Calculated properties

compound & space group & method & result & lab value \\
\hline
SrBiMnSbO6 & Pc & r2SCAN+U & per-atom electron population of the occupied Sb(5s) states 0.7; VBM-referenced center of mass of the occupied Sb 5s partial DOS -8.66 eV; per-atom electron population of the occupied Sb(5p) states 1.1; VBM-referenced center of mass of the occupied Sb 5p partial DOS -5.51 eV; per-atom electron population of the occupied O(2p) states 5.1; VBM-referenced center of mass of the occupied O 2p partial DOS -3.20 eV & - \\
GaMnNa$_2$F$_7$ & P3$_1$21 & r2SCAN+U & average volume per atom 13 Å³ per atom & volume = 13.00 Å³/atom (diffraction) \\
Tl5Se2I & I4/mcm & r²SCAN & E$_g$ (r2SCAN, no SOC) 0.95 eV & - \\
MoRh4Pt7 & P-1 & r²SCAN & average Mo Bader charge 1.27 e; average Rh Bader charge 0.15 e; average Pt Bader charge -0.27 e & - \\
ScHfPd3 & C2/m & r²SCAN & reflectivity for light of wavelength 450 nm 39 %; reflectivity for light of wavelength 550 nm 40 %; reflectivity for light of wavelength 633 nm 45 %; reflectivity for light of wavelength 650 nm 47 % & - \\
SbF$_5$ & C2/c & r2SCAN+rVV10 & per-atom electron population of the occupied Sb(5s) states 0.6; VBM-referenced center of mass of the occupied Sb 5s partial DOS -7.15 eV; per-atom electron population of the occupied Sb(5p) states 0.8; VBM-referenced center of mass of the occupied Sb 5p partial DOS -3.79 eV; per-atom electron population of the occupied F(2p) states 5.5; VBM-referenced center of mass of the occupied F 2p partial DOS -1.73 eV & - \\
ordered AgIn$_{0.5}$Ga$_{1.5}$ & R$\bar{3}$m & r²SCAN & ω$_p$ 6.83 eV; rms electron group velocity at E$_F$ 10.0 ×10⁵ m/s; figure of merit ρ$_{0λ}$ 11.3 ×10⁻¹⁶ Ω m²; minimum plasma energy ħω_p 6.14 eV; largest principal plasma frequency 7.15 eV; product of resistivity and electron mean free path along the most favourable axis 10.1 ×10⁻¹⁶ Ω m² & - \\
TlCuMn2Cl6 & C2/c & r2SCAN+U+rVV10 & Tl-site V$_{zz}$ -7.36 ×10²¹ V/m²; asymmetry parameter η of the Tl EFG tensor 0.84; Cu-site V$_{zz}$ 2.00 ×10²¹ V/m²; asymmetry parameter η of the Cu EFG tensor 0.68; magnitude of the Cu quadrupole coupling constant 10.6 MHz; highest nuclear quadrupole resonance frequency of copper 5.71 MHz & - \\
SnInYCl$_6$ & P312 & r2SCAN+rVV10 & in-plane electron effective mass m*$_{ab}$ 2.0 mₑ; electron effective mass along the c axis 1.6 mₑ & - \\
Zr3Cu2Zn3 & P-62m & r²SCAN & N(E$_F$) 0.94 per eV per atom & - \\
Sr6CaMg & I4/mmm & r²SCAN & N(E$_F$) 0.91 per eV per atom & - \\
KAl3Si3O10(OH)2 & Cc & r²SCAN & per-atom electron population of the occupied K(3p) states 6.0; VBM-referenced center of mass of the occupied K 3p partial DOS -11.01 eV; per-atom electron population of the occupied Al(3p) states 0.7; VBM-referenced center of mass of the occupied Al 3p partial DOS -3.59 eV; per-atom electron population of the occupied H(1s) states 0.3; VBM-referenced center of mass of the occupied H 1s partial DOS -5.65 eV & - \\
Li(XeF2)3(AsF6) & P21 & HSE06 & calculated band gap 5.0 eV & - \\
HfP$_2$O$_6$F$_2$ & P$\bar{3}$m1 & r2SCAN+rVV10 shifted to the HSE06 gap & refractive index n (λ → ∞) 1.61; high-frequency dielectric constant 2.58; refractive index at 589 nm 1.62; long-wavelength birefringence 0.059; birefringence at 589 nm 0.063; Abbe number V$_d$ 64 & - \\
Na3Tl3HgBr8 & R-3m & r2SCAN+SOC & r2SCAN-calculated gap including spin-orbit effects 2.08 eV & - \\
ordered MgTe$_{0.5}$Se$_{0.5}$ & R3m & r2SCAN+rVV10 & m$_h$* (ab plane) 0.68 mₑ; effective hole mass along the crystallographic c axis 14 mₑ & - \\
SnAg$_2$Cl$_4$ & I4$_1$/amd & r2SCAN+rVV10 & effective mass of electrons 0.84 mₑ & - \\
Zn$_3$VZr$_4$ & P4/mmm & r²SCAN & B$_0$ 112 GPa & - \\
Bi$_2$CaSe$_4$ & R$\bar{3}$m & r2SCAN+rVV10 & B$_0$ 36 GPa & - \\
YLiI$_4$ & P2/m & HSE06 & calculated band gap 3.0 eV & - \\
BaLaNi10 & Pmmm & r²SCAN & Ba-site V$_{zz}$ 6.48 ×10²¹ V/m²; asymmetry parameter η of the Ba EFG tensor 0.23; magnitude of the Ba quadrupole coupling constant 37.0 MHz; highest nuclear quadrupole resonance frequency of barium 18.7 MHz; La-site V$_{zz}$ 7.02 ×10²¹ V/m²; asymmetry parameter η of the La EFG tensor 0.14 & - \\
Cs2Nb4O11 & Imma & r²SCAN & energy separation between the two highest valence bands 0.00 eV & - \\
YbCo2Ge2 & I4/mmm & r²SCAN & interband imaginary permittivity ε″ at 0.5 eV 57; interband imaginary permittivity ε″ at 0.75 eV 45; interband imaginary permittivity ε″ at 1 eV 30; interband imaginary permittivity ε″ at 1.25 eV 25; interband imaginary permittivity ε″ at 1.5 eV 19; interband imaginary permittivity ε″ at 2 eV 12 & - \\
Al$_2$ZnY$_2$ & C2/m & r²SCAN & ω$_p$ 2.64 eV; rms electron group velocity at E$_F$ 3.76 ×10⁵ m/s; figure of merit ρ$_{0λ}$ 28.7 ×10⁻¹⁶ Ω m²; minimum plasma energy ħω_p 2.46 eV; largest principal plasma frequency 2.76 eV; product of resistivity and electron mean free path along the most favourable axis 26.8 ×10⁻¹⁶ Ω m² & - \\